Calculations on La₃VO₅(OH)₃ (space group P2₁/m) with r2SCAN+U+rVV10 yield a theoretical density of 5.35 g/cm^3 and an energy above the convex hull of competing phases of -5 meV/atom. Calculations on Rb3AuSi4 (space group Pmmn) with HSE06 hybrid DFT yield a computed minimum direct band gap of 1.54 eV. Calculations on Ba₂CrOsO₆ (space group Fm3̄m) with r2SCAN meta-GGA yield a max. atomic moment of 2.28 μB, a magnetisation μ_0M of 0.00 T and an energy gain of the FM state over the most stable alternative spin configuration of -282 meV per magnetic atom. Calculations on Sr₂FeO₃F (space group P4/nmm) with r2SCAN+U yield a V/N of 14.0 Å³ per atom. In the lab, it shows a volume of 13.95 Å³/atom (diffraction). With GGA-PBE, we obtain for V4FeP3 (space group P6322) a magnetic moment per atom of 0.00 μB/atom. With HSE06 hybrid DFT, we obtain for Ga6Te7I4 (space group Imm2) a computed minimum direct band gap of 1.29 eV. With r2SCAN+rVV10, we obtain for Cs₃VF₆ (space group I4/m) a bulk modulus of 38 GPa. Calculations on NbPtGe (space group Pnma) with GGA-PBE yield a formation energy per atom of -0.54 eV/atom. Calculations on CsAu₄Sb₂ (space group I4/mmm) with r2SCAN+rVV10 yield a formation energy per atom of -0.14 eV/atom. Calculations on CuPuO₂(OH)₄·2H₂O (space group P1) with r2SCAN+rVV10 yield a V/N of 8.3 Å³ per atom. Calculations on Mg₂(BH₄)₃H (space group R32) with GGA-PBE yield a V/N of 15.7 Å³ per atom. Calculations on Ba₂Mg₃PtZn₄ (space group Pmm2) with r2SCAN meta-GGA yield a theoretical density of 5.58 g/cm^3, an energy above the convex hull of competing phases of 62 meV/atom, a cohesion energy of 2.40 eV/atom and a N(E_F) of 0.59 per eV per atom. Calculations on RaBaHf₂O₆ (space group Fm3̄m) (start: r²SCAN) with G₀W₀@r2SCAN yield a min. E_g^dir (G0W0, r2SCAN start) of 5.69 eV and a r2SCAN-based G0W0 direct–fundamental gap difference of 0.00 eV. Calculations on CsNiMoCl₆ (space group P6̄m2) with r2SCAN+U+rVV10 yield a max. atomic moment of 2.08 μB, a magnetisation μ_0M of 0.00 T and an energy gain of the FM state over the most stable alternative spin configuration of -45 meV per magnetic atom. With r2SCANh, we obtain for Sr₂BiFeO₆ (space group Fm3̄m) a computed minimum direct band gap of 1.37 eV and a theoretical density of 6.76 g/cm^3. Calculations on PbTiGeO5 (space group Aem2) with r2SCAN meta-GGA yield a theoretical density of 5.32 g/cm^3, an energy above the convex hull of competing phases of 106 meV/atom and a cohesion energy of 5.37 eV/atom. With r2SCAN+rVV10, we obtain for KLiBeO₂ (space group Pbcm) a computed minimum direct band gap of 3.41 eV. With HSE06 hybrid DFT, we obtain for La₆NiI₁₀ (space group P1̄) a computed minimum direct band gap of 0.40 eV. Calculations on Ti₂Mo₂C₃P (space group P6₃/mmc) with r2SCAN meta-GGA yield a magnetic moment per atom of 0.00 μB/atom. Calculations on MnCrCl₄ (space group Fdd2) with r2SCAN+U+rVV10 yield a spin polarisation of the current along its most favourable direction of 0.0 %, a maximum altermagnetic splitting ΔE_max of 0.00 eV, an avg. altermagnetic splitting ΔE_avg of 0.000 eV and an E(lowest non-altermagnetic order) − E(lowest altermagnetic order) of -1.7 meV per magnetic atom. With r2SCAN+U, we obtain for Co4F13 (space group Immm) a formation energy per atom of -1.93 eV/atom. With r2SCAN meta-GGA, we obtain for ZrFeIr₄ (space group I4/mmm) a V/N of 14.8 Å³ per atom. Calculations on LaScN₂ (space group P6₃/mmc) with HSE06 hybrid DFT yield a magnetic moment per atom of 0.00 μB/atom. With r2SCANh, we obtain for Na₄SnS₄ (space group P4̄2₁c) a magnetic moment per atom of 0.00 μB/atom. With PBEsol+DMFT at 600 K with no U on the anions and a fixed double counting, paramagnetic, we obtain for Co₃NbN₄ (space group P4̄3m) (double counting: fixed, kelvin: 600) a PM-state E_gap (DMFT) of 0.0 eV, a mass renormalisation factor within DMFT of 1.9, a DMFT Sommerfeld coefficient per mole of formula units of 46.5 mJ/(mol K²), a largest long-lived local moment along one axis in paramagnetic DMFT of 0.7 μB and a maximum root-mean-square z component of the instantaneous local moment in DMFT of 1.69 μB. Calculations on (PF₃)(P₂O₂F₄) (space group P1) with r2SCAN+D4 yield a magnetic moment per atom of 0.00 μB/atom. Calculations on Mg₃SiTe (space group P4/nmm) with r2SCAN+rVV10 yield a formation energy per atom of -0.48 eV/atom. Calculations on Gd8MgZn (space group P4/mmm) with GGA-PBE yield a theoretical density of 7.44 g/cm^3, an energy above the convex hull of competing phases of 15 meV/atom, a cohesion energy of 3.28 eV/atom and a N(E_F) of 1.30 per eV per atom. With r2SCAN meta-GGA, we obtain for KHgScO₃ (space group P1̄) a magnetic moment per atom of 0.00 μB/atom. With GGA-PBE, we obtain for RbUTeSe (space group R3̄m) a formation energy per atom of -1.02 eV/atom. Calculations on BaTe2O7 (space group P2/c) with r2SCAN meta-GGA yield a computed minimum direct band gap of 2.65 eV. Calculations on L12 Fe₃Ga (transition: Curie) with PBE force theorem, Monte Carlo yield a T_C (magnetic force theorem) of 1351 K. In the lab, Fe3Ga (Fm-3m) shows a Curie temperature of 720 K.